First-principles data

## Cu2Ni (Cmcm)
r2SCAN results
electronic density of states near the Fermi level (within about 0.2 eV): 0.463 states/eV per atom
polycrystalline shear modulus in the Voigt-Reuss-Hill approximation: 66.41 GPa
Young's modulus E in the Hill approximation: 177.8 GPa
Poisson's ratio νH in the Hill approximation: 0.339
longitudinal wave velocity of the polycrystalline aggregate: 5.410 km s⁻¹
polycrystalline shear wave velocity: 2.672 km s⁻¹

## Al2S3 (aluminum sulfide) (Cm)
MN12-L results
CBM effective mass: 0.51 m0

## CsCl-type RuV
LDA results
K0: 289 GPa

## Hf2Ir2Co2InGa (P-4m2), P-4m2 order with 67% unlike pairs
PBEsol results
volume: 15.1 Å3/atom

## Co5Cr (P4/mmm)
MACE-MPA-0 (machine-learned potential) results
K0: 211 GPa

## UPdPt4 (F-43m)
vdW-DF-cx results
electronic density of states near the Fermi level (within about 0.2 eV): 0.994 states/eV per atom

## Ag8Ni (I4/mmm), shear strain of +6.75% between the [001] and [100] directions
PET-OMat-S (machine-learned potential) results
strain-induced change in total energy: 9.687 meV atom⁻¹
σ_shear: 2.769 GPa

## Sr4CaZn (P4/mmm), -3.6% biaxial strain in the (001) plane
r2SCAN results
electronic density of states near the Fermi level (within about 0.2 eV): 1.132 states/eV per atom
strain-induced change in total energy: 11.03 meV atom⁻¹
average in-plane normal stress (+ tensile, − compressive): -1.178 GPa

## RuGe (C2/m)
LDA results
computed band gap Eg: 0.00 eV
observed: RuGe (B20 cubic, P213): band gap 0.15 eV (ceramic, electrical resistivity)

## Al4CuCo3 (P3m1), keeping the Co3CuIn4 lattice
HISS results
computed band gap Eg: 0.00 eV

## W2CoIr (Pmma), -0.75% biaxial strain in the (010) plane
PBEsol results
volume: 13.7 Å3/atom

## C7H3IN4 (P21), P = 3 GPa
rVV10 results
computed Eg (direct): 2.154 eV